chalcopyrite AgGaSe2; DFT (PBEsol); volume 24 Å³ per atom [observed: volume = 24.26 Å³/atom (diffraction)]
thortveitite-type In2O7Si2, (110) facet, 15.7 Å film; PBE+D3 (remark: doubtful: it includes the strain energy of another functional's geometry); surface energy 1.1 J/m²
BiSbSe3 (#160), two-dimensional crystal, 3 layers; PBE+D3(BJ); theoretical band gap 0.3 eV
ZrSiO4 (I41/amd), (110) surface, 9.4 Å film; DFT (r2SCAN); electron affinity 3.4 eV
CsCl-type LiPb, (110) facet, 12.4 Å film; DFT (PBEsol); work function 3.8 eV
GeO3Ti (#148), two-dimensional crystal, 2 layers; hybrid DFT (HSE06); theoretical band gap 2.3 eV
ordered CsI0.25Br0.75 (#229); DFT (PBE); energy of formation -1.8 eV per atom
Pb6SSe2Te3 (#12), (010) facet, 6.6 Å film; DFT (PBEsol); mean distance to the nearest neighbour 2.981 Å; distance between the film's outermost nuclei 4.565 Å; shortest distance between two atoms 2.862 Å
MoN2Zr (#174); DFT (PBE) (remark: doubtful); density of states within about 0.4 eV of the Fermi level 0.219 states/eV per atom
C40 Si2Ta; PET-MAD-S 1.6 (machine-learned potential); energy of formation -0.5 eV per atom [observed: formation enthalpy = -27.9 kcal/mol (298 K)]
ordered Hf0.75Zr0.25O2 (#38), Nb atom occupying a Hf lattice site (site 2 of 2), 1 in 6; DFT (PBEsol) (remark: doubtful); largest spin moment on one atom 0.725 μB
Ga2InSSe2, two-dimensional crystal; r²SCAN+rVV10; ionization potential 6.1 eV
InSe, two-dimensional crystal; revPBE; theoretical band gap 1.9 eV
AlCdInO4 (#74), Sb atom occupying a Cd lattice site, 1 in 4; DFT (PBEsol) (remark: doubtful); substitution energy 1.5 eV
N3NbTaV (#143); PET-OMat-S (machine-learned potential); shear modulus (Hill average) 154.7 GPa; Young's modulus (Hill average) 393.2 GPa; highest zone-centre vibration of the computed cell 684.7 cm⁻¹; energy of mixing from Ta2NbN3 and V2NbN3 in the P-62m structure 9.445 meV/atom; Poisson's ratio (Hill average) 0.271; longitudinal speed of sound in a polycrystal 7.297 km/s
Ag2Cl6Re (#148), two-dimensional crystal, 1 layer; DFT (LDA); largest spin moment on one atom 0.062 μB
PtNiCuAl3 (R3m), Fe substituting for Ni, 1 in 4; DFT (PBEsol); substitution energy 0.6 eV
Cd2HgTe5Zn2 (#8); MACE-MPA-0 (machine-learned potential); volume 34 Å³ per atom
zinc-blende ClCu (#216), (110) facet, 5.8 Å film; PET-MAD-S 1.6 (machine-learned potential) (remark: doubtful: the cells may differ in a second way, such as a distortion that only some of them made, so their differences needn't come from the stated change); surface energy 0.0 J/m²
ScIn3N4 (Pm-3m), neutral H interstitial, 32-atom cell, from the pure elements; DFT (PBEsol) (remark: doubtful); defect formation energy 1.3 eV
GeHfO8Ti2 (#143); SevenNet-l3i5 (machine-learned potential); energy of mixing from GeTiO4 and HfTiO4 in the P321 structure -26.16 meV/atom
HfO8Ti2W (#35), neutral vacant O site (site 3 of 4), 24-atom cell; DFT (PBEsol); mean outward shift of the defect site's first shell of neighbours -0.223 Å; largest shift of a host atom 0.310 Å
ordered Mg0.25Zn0.75O (#8); PBE0@PBE; theoretical smallest direct gap 3.851 eV [observed: Mg0.25Zn0.75O (alloy, wurtzite, P63mc): band gap = 3.8 eV (film, 300 K, optical absorption)]
Mg3ZnF8 (Immm); DFT (PBEsol); density 3.622 g/cm³; mean distance to the nearest neighbour 1.992 Å; lattice constant a 6.153 Å; lattice constant b 6.568 Å; lattice constant c 6.586 Å; mean distance from Mg to its 6 nearest neighbours 1.995 Å